| compound | space group | case | method | remark | result | observed |
|---|---|---|---|---|---|---|
| cubic HfAu₂Zn | #225 | (110) surface plane, 6.9 Å thick layer | LDA | - | electron work function 4.1 eV | - |
| hexagonal Pd₂InGa | #194 | - | r2SCAN | - | volume per atom 17 Å3/atom | - |
| cubic Ti₃In | #223 | neutral In_Ti defect, supercell of 32 atoms | r2SCAN | - | average displacement of first-nearest-neighbor atoms away from the defect site 0.044 angstrom; largest host-atom relaxation distance 0.139 angstrom | - |
| YZnGe | P63/mmc | - | r2SCAN | - | DOS within ~0.4 eV of E_F 0.215 states/eV per atom | - |
| monoclinic Sn₅Ge₅Si₂ | #6 | Sb_Ge defect (next to 2 Ge and 2 Sn), 1 out of 10 | HSE12s | - | DOS within ~0.4 eV of E_F 0.168 states/eV per atom | - |
| Mg4YPt2 | P42/mnm | neutral B interstitial, 28-atom cell | rev-vdW-DF2 | - | DOS within ~0.4 eV of E_F 0.471 states/eV per atom | - |
| orthorhombic CaCr₂B₆ | #71 | - | OFR2 | - | volume per atom 9 Å3/atom | - |
| rhombohedral GeI₂ | #166 | sheet, 2 monolayers | HISS | - | calculated E_g 3.0 eV | bulk GeI2 (P-3m1): band gap 2.59 eV (optical measurement) |
| Ag3PSe4 | Pmn21 | - | HSE03 | - | calculated E_g 1.2 eV | - |
| orthorhombic Ti₆Ru₅Ir | #71 | (001) surface plane, 19.4 Å thick layer | HISS | - | DOS within ~0.2 eV of E_F 0.351 states/eV per atom | - |
| IrCo4Ni | C2 | - | PBEsol | - | total magnetic moment per atom 1.2 μB/atom | - |
| Co6SiGe2 | P-62m | As substituting for Ge, 1 in 6 | r2SCAN+rVV10 | doubtful: it includes the strain energy of another functional's geometry | substitution energy E_sub 0.1 eV | - |
| Ti5B3Si2 | C2/m | - | r2SCAN+D3(BJ)-ATM | - | calculated E_g 0.0 eV | - |
| InGa6P7 | Imm2 | neutral Ga vacancy (site 3 of 3), 28-atom cell, from the pure elements | r2SCAN+D4 | doubtful: it includes the strain energy of another functional's geometry | E_f 4.9 eV | - |
| cubic NbCo₄Ni | #216 | neutral Nb_Ni defect, supercell of 24 atoms | vdW-DF-C09 | - | DOS within ~0.4 eV of E_F 1.518 states/eV per atom; spin polarization P close to the Fermi level -35.79 %; maximum atom-resolved spin moment 0.791 Bohr magnetons | - |
| rhombohedral Ca₃GeN₃ | #148 | - | r2SCAN | - | bulk modulus 83 GPa | - |